DFT results

We ran DFT-r2SCAN on Ca2NiO4 [I4/mmm] and found that its shear modulus is 73 GPa and its modulus of elasticity is 186 GPa.
When Ag2Ta4O11 [R-3c] is calculated with DFT-r2SCAN, the ρ_calc is 9.00 g cm⁻³, the formation energy ΔE_cp relative to the most competing phases is -13 meV atom⁻¹ and the cohesive energy per atom is 6.65 eV/atom.
We ran DFT-r2SCAN on Mg3ZnO4 [Pm-3m] and found that its ρ_calc is 4.46 g cm⁻³, its formation energy ΔE_cp relative to the most competing phases is 22 meV atom⁻¹ and its cohesive energy per atom is 4.86 eV/atom.
We ran DFT-r2SCAN on Rb2AgScCl6 [Fm-3m] and found that its enthalpy of formation is -2.06 eV/atom.
When GaAlSb2 [P-4m2] is calculated with DD-RSH-CAM with spin-orbit coupling, the calculated band gap is 0.91 eV.
We ran DFT-r2SCAN on TaMn3Pd12 [I4/mmm] and found that its average volume per atom is 15.0 Å³ per atom.
We ran r²SCAN+rVV10 on AgZnInTe3 [Cc] and found that its enthalpy of formation is -0.38 eV/atom.
We ran DFT-r2SCAN on Ir3Au [R-3m] and found that its enthalpy of formation is 0.17 eV/atom.
When ZnBeTe2 [P-4m2] is calculated with Boltzmann equation in r²SCAN, the off-diagonal fraction κ_OD/κ_L at room temperature (BTE, r2SCAN) is 0.20 %, the κ_L,max/κ_L,min at room temperature (r2SCAN, BTE) is 1.21, the worst-direction phonon thermal conductivity k_ph at room temperature (Boltzmann transport, r2SCAN) is 17.69 W/m·K, the average frequency-normalised phonon linewidth at room temperature (Boltzmann transport, r2SCAN) is 0.53 % and the r2SCAN direction-averaged lattice thermal conductivity κ_L at room temperature is 20.11 W/m·K.
We ran r²SCAN+rVV10 on NbFeGe [Ima2] (spin polarisation off) and found that its average volume per atom is 13.9 Å³ per atom.
When Gd2CoSn6 [Cmmm] is calculated with DFT-r2SCAN, the shear modulus is 43 GPa and the modulus of elasticity is 107 GPa.
We ran DFT-r2SCAN on SrAgGe [P-6m2] and found that its net magnetic moment μ is 0.00 μB per atom.
When BaAgSF [P4/nmm] is calculated with r²SCAN+rVV10, the net magnetic moment μ is 0.00 μB per atom.
We ran AMSET (on r²SCAN's bands) on Hg3ZrSe2Br6 [P21/c] and found that its electron mobility in the photodiode is 4.3 cm2/V·s and its hole mobility in the photodiode is 1.0 cm2/V·s.
We ran DFT-r2SCAN on Y4Hf3O12 [P-1] and found that its average volume per atom is 13.1 Å³ per atom.
When germanium monoselenide [R3m] (temperature: 300, grain: 20) is calculated with Boltzmann equation in PET-MAD, on a structure that the potential relaxed and DFT didn't, the MLIP-BTE fraction of phonon thermal conductivity arising from intermode tunneling at room temperature is 2.75 %, the relative contribution of four-phonon processes to the scattering of heat-carrying modes at room temperature, from the Boltzmann transport equation with a machine-learned potential is 9.8 %, the phonon mean free path at which the normalized cumulative κ_L reaches 0.5 (BTE with an MLFF, T = 300 K) is 11.4 nm, the phonon thermal conductivity along a at room temperature from the BTE with MLIP force constants is 4.59 W/m·K, the MLIP-based phonon thermal conductivity in the b direction at room temperature from Boltzmann transport theory is 4.59 W/m·K and the phonon thermal conductivity along the c axis at room temperature from the BTE with an ML potential is 2.21 W/m·K. Measurements on GeSe (Pnma) find a thermal conductivity of 2.2 W/(m K) (polycrystal, 300 K) and a thermal conductivity of 1.57 W/(m K) (polycrystal, 94% dense, 300 K, laser flash).
When Mg4As2O9 [P-3c1] is calculated with DFT-r2SCAN, the lattice contribution to the thermal conductivity at room temperature, maximized over direction (Boltzmann equation, r2SCAN functional) is 10.83 W/m·K.
When Ba6Y2Ga4O15 [P2/c] is calculated with DFT-HSE06, the net magnetic moment μ is 0.00 μB per atom.
We ran DFT-HSE06 on potassium scandium molybdate [P-3m1] and found that its calculated band gap is 5.19 eV.
We ran r²SCAN+rVV10 on the (110) surface of In4PbBi3 [I4/mcm] and found that its surface energy γ is 0.55 J m⁻².
When Fe3Co7 [P4/mmm] is calculated with r²SCAN+rVV10, from the optical spectrum, the Drude plasma energy ħω_p is 7.10 eV.
We ran DFT-r2SCAN on NaPdF3 [Pnma] and found that its bulk modulus K is 65 GPa.
We ran r²SCAN+rVV10 on Mg2Ni2Sn [P-3m1] and found that its net magnetic moment μ is 0.00 μB per atom.
When the Ga3AlP4 (311) surface [P-43m] is calculated with DFT-r2SCAN, the surface energy γ is 1.19 J m⁻².
We ran DFT-PBEsol on ScHfN [P3m1] and found that its shear modulus is 44 GPa and its modulus of elasticity is 120 GPa.
When Y3Th [P63/mmc] is calculated with DFT-r2SCAN, the shear modulus is 21 GPa and the modulus of elasticity is 55 GPa.
When AgAsSe2 [R-3m] is calculated with Meep, on r²SCAN+rVV10, the 248 nm extinction ratio as a wire-grid polarizer is 14.8 dB and the wire-grid polarizer transmittance at 248 nm is 47 %.
When inverse spinel MgGa2O4 [Imma] is calculated with DFT-r2SCAN, the average volume per atom is 10.1 Å³ per atom.
We ran DFT-HSE06 on LiNdTi2O6 [Pmc21] (remark: 4f levels left out) and found that its calculated minimum vertical gap between the valence and conduction bands is 4.77 eV.
We ran DFT-HSE06 on AlSiCN [Pmn21] (temperature: 300, grain: 20) and found that its lattice thermal conductivity along the most conductive direction at room temperature from the Boltzmann transport equation with HSE06 is 304.08 W/m·K, its direction-averaged LTC in the isotopically pure limit at room temperature (phonon BTE at the HSE06 level) is 271.04 W/m·K, its four-phonon scattering fraction for heat-carrying phonons at room temperature (BTE, HSE06) is 1.5 %, its phonon mean free path at 50% cumulative lattice thermal conductivity at room temperature (BTE, HSE06) is 454.8 nm, its κ_L along a at room temperature (HSE06, BTE) is 304.08 W/m·K and its phononic thermal conductivity κ_ph parallel to the crystallographic b axis at room temperature from the BTE at the HSE06 level is 246.44 W/m·K.
When Ni2Zn2Ge [P-3m1] is calculated with r²SCAN, for the best-conducting or the mean polarisation (remark: above a zero of ε1 at 2.52 eV that is too damped to count), the lowest plasmon energy for the most conductive or the average polarisation is 14.80 eV.
When the Sr3Zn2As4 (11-1) surface [C2/m] is calculated with DFT-r2SCAN, the surface energy γ is 0.64 J m⁻².